DFT results

[r2SCAN] Ni₅Al (space group Cmmm), uniaxially strained by -3% along [001] (remark: without LO-TO splitting): highest zone-center phonon = 353 cm-1
[LC-ωPBE+SOC] In2O3 (space group P63/mmc), at 4 GPa (remark: without LO-TO splitting): highest zone-center phonon = 664 cm-1 [lab value: In2O3 (cubic bixbyite, Ia-3) at ambient pressure: highest zone-centre phonon 636.2 cm⁻¹ (single crystal, 10 K, Raman spectroscopy)]
[r2SCAN] BeHgZn₂S₄ (space group R3m) (remark: without LO-TO splitting): highest zone-center phonon = 597 cm-1
[r2SCAN] InSnSb (space group P3m1) (remark: without LO-TO splitting): highest zone-center phonon = 126 cm-1
[PBEsol] YAu₅ (space group F4̄3m) (remark: without LO-TO splitting): highest zone-center phonon = 238 cm-1
[r2SCAN] ordered Sc₀.₆Al₀.₄N (space group R3̄m), +1% biaxial strain parallel to (0001) (remark: without LO-TO splitting): highest zone-center phonon = 742 cm-1
[PBEsol] HfTa2MoO6 (space group R3) (remark: doubtful; without LO-TO splitting): highest zone-center phonon = 592 cm-1
[PBEsol] CdZn4S2Te3 (space group R3m), +1.6% biaxial strain in the (10-10) plane (remark: without LO-TO splitting): highest zone-center phonon = 310 cm-1
[PBEsol] CoPdCu2N (space group P4/mmm) (remark: without LO-TO splitting): highest zone-center phonon = 684 cm-1
[HSE06] Hf₃Zn (space group Pm3̄m) (remark: without LO-TO splitting): highest zone-center phonon = 144 cm-1
[PET-OMAD-S (machine-learned potential)] W2GeP (space group P4mm) (remark: without LO-TO splitting): highest zone-center phonon = 310 cm-1
[PET-MAD-S 1.6+D3(BJ) (machine-learned potential)] C₃BrN (space group P2₁/m), at p = 3 GPa (remark: without LO-TO splitting): highest zone-center phonon = 2319 cm-1